How well do first-principles methods describe Lu2Te4O11 (C2/c)?

Volume
- calculated, r²SCAN: 14.13 Å³/atom
- calculated, HSE: 14.34 Å³/atom
- calculated, r2SCAN+rVV10: 13.79 Å³/atom
- lab: 13.98 Å³/atom (293 K, diffraction)